First-principles data

r2SCAN+rVV10 predicts that a 2D slab of rhombohedral Bi$_2$Te$_3$ (R-3m) (1 layer) has a CBM depth below vacuum of 4.35 eV. In the lab, Bi2Te3 (R-3m) shows an electron affinity of 5.2 eV.
PBE+D3(BJ) gives the (10-10) surface plane of hexagonal CdS (14.3 Å film) a CBM depth below vacuum of 4.48 eV. Experimentally, CdS (P63mc) has an electron affinity of 4.8 eV (single crystal, photoemission).